{"formula": "trigonal Al3AsSb2", "sg": "P3m1", "xc": "MACE-MPA-0 (machine-learned potential)", "B0 [GPa]": 57}
{"formula": "tetragonal As2CdHfO8", "sg": "I-4m2", "case": "-2.4% biaxial strain parallel to (001)", "xc": "CHGNet 0.3.0 (machine-learned potential)", "cell volume per atom [Å³ per atom]": 12.2}
{"formula": "CsCl-type caesium fluoride", "lab value": "CsF (NaCl structure, Fm-3m): band gap 9.8 eV", "xc": "HSE06@PBE", "calculated electronic band gap [eV]": 8.23}
{"formula": "Al2GaP2As", "sg": "P3m1", "xc": "GW (G0W0 from PBE)", "calculated electronic band gap [eV]": 1.65}
{"formula": "tetragonal ordered Sr0.5Ca0.5RuO3", "sg": "I-42m", "case": "under 12 GPa", "xc": "DFT (PBE)", "electronic DOS in a window of about ±0.2 eV centered on the Fermi energy [states/eV per atom]": 0.596, "spin polarization ratio near the Fermi energy [%]": -16.90, "largest local magnetic moment (spin contribution) [μ_B]": 0.998}
{"formula": "CdHgSe2", "sg": "P-4m2", "case": "on the lattice of ZnHgSe2", "xc": "PET-OMAD-S (machine-learned potential)", "remark": "without LO-TO splitting", "ω_max(Γ) [cm-1]": 222}
{"formula": "tetragonal InN2Y", "sg": "P4/mmm", "case": "-1% biaxial strain parallel to (001)", "xc": "PET-OMat-S (machine-learned potential)", "strain energy [meV atom⁻¹]": 2.630, "half-trace of the in-plane stress tensor (compression negative) [GPa]": -3.088}
{"formula": "monoclinic BGaN3Sc", "sg": "Cm", "xc": "MACE-MPA-0 (machine-learned potential)", "remark": "without LO-TO splitting", "ω_max(Γ) [cm-1]": 797}
{"formula": "HgZn3Se2Te2", "sg": "Pmm2", "xc": "WC", "remark": "doubtful: it includes the strain energy of another functional's geometry", "heat of formation [eV atom⁻¹]": -0.42}
{"formula": "trigonal ordered TlGaS0.5Se1.5", "sg": "P3m1", "xc": "PBE+D3(BJ)", "crystallographic density Dx [g cm⁻³]": 6.408, "mean nearest-neighbour distance [Å]": 2.569, "unit cell dimension a [Å]": 3.902, "c lattice constant [Å]": 16.06, "mean Tl-site bond distance (CN = 4) [Å]": 2.675}
{"formula": "orthorhombic IrMoO5", "sg": "Pmma", "xc": "PET-MAD-S 1.6 (machine-learned potential)", "shear modulus (VRH average) [GPa]": 59.01, "Young's modulus E in the Hill approximation [GPa]": 161.9, "polycrystalline Poisson's ratio ν (Hill average)": 0.372, "longitudinal sound velocity vl (polycrystalline) [km/s]": 6.171, "polycrystalline transverse sound velocity [km/s]": 2.789, "Debye temperature (elastic) [K]": 414.7}
{"formula": "rhombohedral Co4NiSi10", "sg": "R-3m", "xc": "SCAN", "electronic DOS in a window of about ±0.4 eV centered on the Fermi energy [states/eV per atom]": 0.276}
{"formula": "hexagonal Ga2LaPt3", "sg": "P6/mmm", "case": "+1% biaxial strain parallel to (0001)", "xc": "r2SCAN+rVV10", "cell volume per atom [Å³ per atom]": 18.4}
{"formula": "tetragonal AlSe4V", "sg": "I-4", "xc": "PET-OMat-S (machine-learned potential)", "cell volume per atom [Å³ per atom]": 27.9}
{"formula": "orthorhombic GeTe4Zr", "sg": "Cmc21", "case": "-1.2% strain applied along the [001] axis", "lab value": "GeTe4Zr (orthorhombic layered, Cmc21): a = 3.986, b = 15.95, c = 11.021 Å (single crystal XRD, on the paper's own axes)", "xc": "r2SCAN+D3(BJ)", "unit cell dimension a [Å]": 4.010, "cell length b [Å]": 16.25, "c lattice constant [Å]": 10.93, "crystallographic density Dx [g cm⁻³]": 6.291, "mean nearest-neighbour distance [Å]": 2.729, "distance from germanium to the closest atom in its first coordination shell [Å]": 2.681}
{"formula": "orthorhombic ordered NbAs0.5P0.5", "sg": "Imm2", "xc": "PET-OMAD-S (machine-learned potential)", "remark": "without LO-TO splitting", "ω_max(Γ) [cm-1]": 361}